First-principles data

| crystal | symmetry | case | experiment | method | result |
|---|---|---|---|---|---|
| Zr2Ta2SiGe | No. 74 | biaxially strained by +1% in the (001) plane | - | PET-OMAD-S (machine-learned potential) | frequency of the lowest Γ-point optical mode (negative values denote imaginary frequencies) 50.03 cm^-1 |
| LiHSe | Cc | -0.8% uniaxial strain along [001] | - | PET-OMat-S (machine-learned potential) | frequency of the lowest Γ-point optical mode (negative values denote imaginary frequencies) 76.76 cm^-1 |
| ordered CdS0.25Se0.75 | No. 6 | - | - | PET-OMat-S (machine-learned potential) | frequency of the lowest Γ-point optical mode (negative values denote imaginary frequencies) 35.33 cm^-1 |
| mercuric selenide (HgSe) | No. 154 | - | - | DFT-HSE06 | frequency of the lowest Γ-point optical mode (negative values denote imaginary frequencies) 28.83 cm^-1 |
| Zn5Ge | No. 12 | constrained to the Pd5Ge lattice | - | DFT-PBEsol | frequency of the lowest Γ-point optical mode (negative values denote imaginary frequencies) -65.78 cm^-1 |
| germanium ditelluride (GeTe2) | No. 139 | - | - | rVV10 | frequency of the lowest Γ-point optical mode (negative values denote imaginary frequencies) -75.04 cm^-1 |
| rhombohedral perovskite lanthanum aluminum oxide | - | under uniaxial strain of +2.4% in the [1-100] direction | unstrained LaAlO3 (R-3c): thermal conductivity 0.32 W/(cm K) (single crystal, substrate at superconducting YBCO bolometer operating temperature), thermal conductivity 11.5 W/(m K) (295 K, dc heated bar) | DFT-PBEsol | frequency of the lowest Γ-point optical mode (negative values denote imaginary frequencies) 40.68 cm^-1; orientation-averaged phonon thermal conductivity at 300 K 8.111 W m⁻¹ K⁻¹; 300 K lattice thermal conductivity (LTC) transverse to the c axis 7.644 W m⁻¹ K⁻¹; κL along the c axis at 300 K 9.045 W m⁻¹ K⁻¹; directionally averaged lattice thermal conductivity at 300 K without isotope scattering 8.116 W m⁻¹ K⁻¹ |
| LaAgOSe | No. 129 | under uniaxial strain of -2% in the [001] direction | - | DFT-r2SCAN | frequency of the lowest Γ-point optical mode (negative values denote imaginary frequencies) 44.80 cm^-1; direction-averaged optical dielectric constant 6.763; polarization-averaged long-wavelength refractive index 2.600 |